Calculated properties

## Lu2C2N4O (space group No. 15), -1.5% biaxial strain in the (001) plane
DFT-PBEsol results
mean atomic volume: 10.8 Å³/atom

## SnBiTe3 (space group P21/m)
rev-vdW-DF2 results
mean atomic volume: 34.5 Å³/atom

## RuB (space group P-6m2), at 1.5 GPa
rSCAN results
mean atomic volume: 10.0 Å³/atom

## FeAu5Ag2 (space group I4/mmm)
SevenNet-0 (machine-learned potential) results
mean atomic volume: 17.4 Å³/atom

## SrHgGeSe4 (space group No. 40), at 3 GPa
DFT (r2SCAN) results
mean atomic volume: 26.4 Å³/atom
lab value: SrHgGeSe4 (Ama2) at ambient pressure: volume = 27.61 Å³/atom (293 K, diffraction)

## YRuZn4 (space group No. 216)
HISS+SOC results
mean atomic volume: 15.5 Å³/atom

## Co3CuNi4 (space group No. 8)
EAM (force field) results
mean atomic volume: 11.1 Å³/atom

## TiNbZn4 (space group No. 216), -3% biaxial strain in the (001) plane
PET-MAD-S 1.6 (machine-learned potential) results
mean atomic volume: 14.1 Å³/atom

## AgYS2 (space group No. 160)
SCAN results
mean atomic volume: 23.5 Å³/atom

## Mo5Ni4 (space group No. 139), -2% uniaxial strain along [110]
DFT (r2SCAN) results
mean atomic volume: 13.3 Å³/atom

## RuAlCo (space group No. 25)
PET-OMat-S (machine-learned potential) results
remark: not the ground state
mean atomic volume: 12.5 Å³/atom

## PdMn (space group No. 123)
DFT (LDA) results
mean atomic volume: 13.2 Å³/atom
lab value: volume = 14.84 Å³/atom (diffraction)

## KCo2Se2 (space group No. 139)
DFT (r2SCAN) results
remark: doubtful: it relaxed to a cell whose proportions differ from the given one's by over 8%
mean atomic volume: 20.8 Å³/atom

## Cd3PtAu2 (space group No. 123)
DFT (r2SCAN) results
mean atomic volume: 18.3 Å³/atom

## VPt3 (space group No. 194), no spin
DFT (r2SCAN) results
mean atomic volume: 14.6 Å³/atom
lab value: VPt3 (Pm-3m): volume = 14.49 Å³/atom (diffraction)

## Zn4Ag4Bi3Sb (space group I4mm)
DFT (LDA) results
mean atomic volume: 19.7 Å³/atom